Calculated properties

C6H15N3O7 (P21), at 3 GPa; HSE06+D3(BJ); cell volume per atom 7.6 Å3/atom; vs observed: C6H15N3O7 (P21) at ambient pressure: volume 8.63 Å³/atom (98 K, diffraction)
Rb3K2CuAsP (R-3m), R-3m ordering, 100% unlike pairs; PET-MAD-S 1.6 (machine-learned potential); cell volume per atom 31.6 Å3/atom
VCo (Pm-3m), -1.5% [111] uniaxial strain; LDA; cell volume per atom 11.2 Å3/atom
Hf4AlC3 (P63/mmc), +1% biaxial strain in the (11-20) plane; MACE-MPA-0 (machine-learned potential); cell volume per atom 14.8 Å3/atom
FePd4Ni4 (I4/mmm), -1.5% biaxial strain in the (110) plane; r2SCAN; cell volume per atom 12.7 Å3/atom
Sc3CoPt2 (P4/mmm); PBEsol; cell volume per atom 16.5 Å3/atom
C4N4O4Sn (P2_1/c); rVV10; cell volume per atom 14.6 Å3/atom
Ag5SbS4 (C2/m), -2% [100] uniaxial strain; r2SCAN; cell volume per atom 20.1 Å3/atom; vs observed: unstrained Ag5SbS4 (Cmc21): volume 21.06 Å³/atom (diffraction)